DFT results

| Crystal | Symmetry | Case | Theory | Remark | Result | experimental value |
|---|---|---|---|---|---|---|
| rhombohedral beta-CuCNS | - | - | r²SCAN | - | calculated lowest direct bandgap 2.834 eV | CuCNS (rhombohedral beta-CuCNS, R3m): smallest direct gap = 3.84 eV (film, UV-vis absorption) |
| KAg3HfSe4 | P-43m | - | HSE06 | - | calculated lowest direct bandgap 2.838 eV; direction-averaged hole mass mh (harmonic mean) 0.692 mₑ | - |
| Rb2KAu3Bi2 | R-3m | - | TASK | - | calculated lowest direct bandgap 1.969 eV | - |
| Ga3NP2 | Imm2 | -0.8% biaxial strain in the (001) plane | MS-PBEl | - | calculated lowest direct bandgap 0.563 eV | - |
| MgZn3Se3Te | P3m1 | - | WC | - | calculated lowest direct bandgap 0.511 eV | - |
| RbCsI2O6 | Pm | - | HSE06 | - | calculated lowest direct bandgap 4.326 eV | - |
| AgP2 | P21/c | - | HSE06 | - | calculated lowest direct bandgap 1.385 eV | - |
| Na2AcLuTe4 | P2/m | - | GGA-PBEsol | - | calculated lowest direct bandgap 1.301 eV | - |
| Sc2ZnGeO6 | R3 | - | HSE06 | - | calculated lowest direct bandgap 5.311 eV | - |
| K2HfI6 | R-3 | - | DD-r2SCANH | - | calculated lowest direct bandgap 4.169 eV | - |
| Mg2SrBr6 | P-62m | - | HSE06 | - | calculated lowest direct bandgap 3.325 eV | - |
| TlF | P4/nmm | - | DD-PBE0+SOC | - | calculated lowest direct bandgap 4.193 eV | - |
| NaInSe2 | I-42d | on the lattice of NaGaSe2 | DD-r2SCANH | - | calculated lowest direct bandgap 3.215 eV | - |
| AgGaTe2 | I-42d | - | GW (G0W0@HSE06) | - | calculated lowest direct bandgap 1.422 eV | band gap = 1.32 eV (chalcopyrite, 298 K, direct) |
| Zn4SSe2Te | Pmm2 | - | HSE06 | - | calculated lowest direct bandgap 2.101 eV | - |
| SrPdO3 | P6322 | - | DD-PBE0 | - | calculated lowest direct bandgap 3.921 eV | - |
| YInAl2N4 | I-4 | +3% biaxial strain in the (001) plane | B3PW91 | - | calculated lowest direct bandgap 3.426 eV; E_strained − E_unstrained 8.417 meV per atom; mean in-plane stress (negative in compression) 3.157 GPa | - |
| SnPbS2 | Pm | - | r2SCAN+rVV10 | doubtful: the cells may differ in a second way, such as a distortion that only some of them made, so their differences needn't come from the stated change | calculated lowest direct bandgap 1.327 eV | - |
| Mg5S3SeTe | Imm2 | +2.25% shear strain between [100] and [010] | CAM-B3LYP | - | calculated lowest direct bandgap 5.599 eV; E_strained − E_unstrained 0.557 meV per atom; τ 0.314 GPa | - |
| YScO4 | Cm | +1% biaxial strain in the (010) plane | HSE06 | - | calculated lowest direct bandgap 5.548 eV | - |
| RbAlSi | P63/mmc | on the lattice of KAlSi | HSE06 | - | calculated lowest direct bandgap 0.975 eV | - |
| SrCaSn3O8 | Cm | - | B3LYP | - | calculated lowest direct bandgap 4.791 eV | - |
| Fr2NbSeCl5 | I4mm | - | r2SCANh | - | calculated lowest direct bandgap 2.684 eV | - |
| Li3TaSSe3 | R3m | - | DD-PBE0 | - | calculated lowest direct bandgap 5.142 eV | - |
| Au2AsPSe8 | C2 | - | LDA | - | calculated lowest direct bandgap 0.646 eV | - |
| K2BaMo2O8 | R-3m | +1% uniaxial strain along [1-100] | HSE06 | - | calculated lowest direct bandgap 6.133 eV | - |
| LiCd2AlS4 | I-42m | - | r2SCAN+rVV10+SOC | - | calculated lowest direct bandgap 2.819 eV | - |
| KTlS3 | Cmc21 | - | r2SCAN+D4+SOC | - | calculated lowest direct bandgap 0.975 eV | - |
| Rb2K3AuO2Te | Pmm2 | - | RS-DDH | - | calculated lowest direct bandgap 3.649 eV | - |
| barium zirconate (BaZrO3) | I4/mcm | -1.5% biaxial strain in the (001) plane | HSE06 | - | calculated lowest direct bandgap 4.969 eV | unstrained BaZrO3 (cubic perovskite, Pm-3m): smallest direct gap = 4.86 eV (UV-visible transmittance) |
| double perovskite Ba2ScTaO6 | - | - | r²SCAN | - | calculated lowest direct bandgap 3.628 eV | band gap = 4.66 eV (powder, diffuse reflectance) |
| mercury sulfide (HgS) | Pmmn | on the lattice of HgSe | r²SCAN | - | calculated lowest direct bandgap 0.432 eV | unstrained HgS (red HgS, P3121): band gap = 2.1 eV |